Calculated properties

Ni₈Ge (I4/mmm)
functional: SevenNet-l3i5 (machine-learned potential)
volume per atom: 11.1 Å3/atom

C₇H₃F₂N (P2₁/m), at a pressure of 1 GPa
functional: rVV10
volume per atom: 10.6 Å3/atom
experiment: C7H3F2N (P21/m) at ambient pressure: volume = 11.80 Å³/atom (172 K, diffraction)

Sc₄TeS₂ (Cmcm), +0.5% (010) biaxial strain
functional: r²SCAN
volume per atom: 20.6 Å3/atom

B19 IrW
functional: BLYP
volume per atom: 15.8 Å3/atom
experiment: volume = 14.78 Å³/atom (diffraction)

LiAg2InCl6 (R3)
functional: r²SCAN
volume per atom: 22.6 Å3/atom

Al₅CoNbTi₃ (P4mm)
functional: GGA-PBEsol
volume per atom: 15.0 Å3/atom

Ag₂ScO₄ (I4₁/a), +1% (001) biaxial strain
functional: GGA-PBEsol
volume per atom: 11.5 Å3/atom

L10 iron platinum
functional: MACE-MPA-0 (machine-learned potential)
volume per atom: 14.1 Å3/atom
experiment: volume = 13.70 Å³/atom (diffraction)